Task: estimate the MACE-MPA-0 (machine-learned potential) result for a neutral Al vacancy (next to 6 Ni) in HfNiAuAl (P-3m1) (32-atom cell, from the pure elements).
Answer: defect formation enthalpy ΔHf 3.27 eV

Task: estimate the r2SCAN result for orthorhombic Y2Ni3 (110) (Cmce) (4.4 Å film).
Answer: average nearest-neighbour interatomic distance 2.448 Å, film thickness (nucleus to nucleus) 3.667 Å and closest atom–atom distance 2.284 Å

Task: estimate the PET-OMat-S (machine-learned potential) result for the Li(Cu) defect in tetragonal MgCu2SbS4 (I-42m) (1 in 8).
Answer: substitution energy -1.71 eV

Q: What does r2SCAN give for orthorhombic HfTi3Mn3Ir (Pmmm) (remark: doubtful)?
A: The volume is 14.3 Å3/atom.

Q: What does HISS give for a (100) surface slab of Ca2Cu2Ga (about 8 Å thick, with Mg for the outermost Ca)?
A: The near-Fermi-level density of states (DOS, window half-width ≈ 0.2 eV) is 0.397 states/eV per atom.

Q: What does r2SCAN give for TaWB2 (Pm)?
A: The volume is 10.8 Å3/atom.

Task: estimate the MS0 result for orthorhombic HfRhSi (100) (Pnma) (12.9 Å film) (remark: doubtful: it includes the strain energy of another functional's geometry).
Answer: surface energy σ 2.65 J/m^2

Task: estimate the mBEEF result for the neutral Sb(As) defect (site 1 of 4) in triclinic InGa6As4Sb3 (P1) (28-atom cell, from the pure elements) (remark: doubtful: it includes the strain energy of another functional's geometry).
Answer: defect formation enthalpy ΔHf 0.47 eV

Task: estimate the r2SCAN result for Cl substituting for S (site 2 of 3) in Cd3HgS3Te (Pmm2) (8.33% Cl).
Answer: unit-cell edge length a 4.354 Å, unit-cell parameter b 4.336 Å, c 12.04 Å, average bond length at the dopant site (4 nearest neighbors) 2.977 Å and volumetric strain based on volume per atom 2.463 %

Q: What does PBEsol give for VHf2TaC4 (R-3m)?
A: The lowest ω_opt(Γ) (< 0 if imaginary) is 104.7 1/cm.

Q: What does PBEsol give for orthorhombic RaBiO2I (100) (Cmcm) (6.2 Å film)?
A: The average nearest-neighbour interatomic distance is 2.520 Å, the film thickness (nucleus to nucleus) is 10.06 Å and the closest atom–atom distance is 2.079 Å.

Q: What does r2SCAN give for monoclinic La8Sb2Te4SeS (C2/m)?
A: The formation energy from the elements is -1.89 eV per atom.

Task: estimate the HSE06 result for Mg2AgGaSe4 (I-42m).
Answer: direction-averaged hole mass mh (harmonic mean) 0.580 m_0, isotropic shear modulus μ (Hill approximation) 18.09 GPa, polycrystalline Young's modulus (Hill) 48.56 GPa, single-crystal elastic constant C11 67.91 GPa, single-crystal elastic constant C12 44.41 GPa and single-crystal elastic constant C13 43.84 GPa

Q: What does PBEsol give for rhombohedral Cs3GaF6 (11-20) (R-3) (6.7 Å film)?
A: The valence band maximum below the vacuum level is 6.56 eV.

Task: estimate the r2SCAN result for the (11-20) surface of Ta2MoCrN4 (P-6m2) (4.2 Å film).
Answer: work function 3.72 eV

Q: What does r²SCAN+D3(BJ)-ATM give for the W(In) defect in CuAu-ordered copper indium sulfide (1 in 8)?
A: The net μ_spin per cell is 1 μ_B and the largest single-site spin moment (m_max) is 0.602 μ_B.

Task: estimate the r2SCAN result for monoclinic AgCuAl (010) (P21/m) (11.0 Å film).
Answer: surface energy σ 1.05 J/m^2

Task: estimate the r2SCAN result for trigonal CoAs2O6 (P-31m) (remark: not the ground state).
Answer: largest single-site spin moment (m_max) 2.699 μ_B
When it is measured, the ordered moment is 2.66 μB (for Co, low-temperature neutron powder diffraction).

Q: What does r²SCAN+rVV10 give for the P(O) defect (next to 3 Ga and 1 Ni) in inverse spinel nickel gallate (Imma) (1 in 16) (remark: not the ground state)?
A: The net μ_spin per cell is 7 μ_B and the largest single-site spin moment (m_max) is 1.683 μ_B.

Q: What does optB88-vdW give for cubic CoV (110) (Pm-3m) (6.1 Å film)?
A: The near-Fermi-level density of states (DOS, window half-width ≈ 0.2 eV) is 1.376 states/eV per atom, the spin polarization near the Fermi level is 25.31 % and the largest single-site spin moment (m_max) is 1.004 μ_B.

Task: estimate the LDA result for trigonal LuAgTe2 (10-10) (P-3m1) (11.1 Å film).
Answer: theoretical band-gap energy 0.70 eV

Task: estimate the r2SCAN result for orthorhombic Sr3Zn2Sn2 (Immm).
Answer: unit-cell edge length a 4.600 Å, unit-cell parameter b 4.880 Å, c 19.32 Å, theoretical density 4.831 g/cm^3, average nearest-neighbour interatomic distance 2.938 Å and closest atom–atom distance 2.469 Å

Task: estimate the r2SCAN result for the Zn(In) defect in chalcopyrite InGaSb2 (1 in 8).
Answer: substitution energy 0.48 eV

Task: estimate the PBEsol result for monoclinic Cd3ZnSe3Te (010) (Cm) (4.3 Å film).
Answer: theoretical direct band gap 2.268 eV